DFT results

In2Ga2P3As [Pmm2], -1% uniaxial strain along [100] / PBEsol / longest distance from Ga to its first shell of neighbours 2.466 Å / mean transverse strain 0.251 %
monoclinic GeSn2C3 [C2/m] / SCAN (remark: doubtful: it includes the strain energy of another functional's geometry) / formation energy 1.0 eV/atom
BaAl4 [I4/mmm], at 2 GPa / r2SCAN / lattice constant a 4.510 Å / lattice constant c 11.20 Å / density 3.575 g/cm³ / mean distance to the nearest neighbour 2.834 Å / shortest distance from Ba to its first shell of neighbours 3.456 Å / longest distance from Ba to its first shell of neighbours 3.595 Å [experiment: BaAl4 (I4/mmm) at ambient pressure: density 3.54 g/cm³ (X-ray density); BaAl4 (body-centred tetragonal BaAl4 type, I4/mmm) at ambient pressure: a = 4.566, c = 11.278 Å]
titanium diselenide, two-dimensional crystal / r²SCAN+rVV10 / work function 5.4 eV
graphite (C) [P63/mmc] / r²SCAN+rVV10 / volume 9 Å³/atom [experiment: volume 8.82 Å³/atom (diffraction)]
tetragonal ordered Hg0.5Zn0.5Te [P-4m2], under biaxial strain of +1.5% in the (110) plane / PET-OMat-S (machine-learned potential) / lowest optical phonon at the zone centre (negative if imaginary) 31.25 cm⁻¹
8H-ZnS [P63mc], -0.5% biaxial strain in the (10-10) plane / PBEsol / energy relative to the unstrained cell 0.486 meV/atom / mean in-plane stress, positive in tension -0.693 GPa
orthorhombic Hf2W [Fmmm] / PBEsol / formation energy 0.2 eV/atom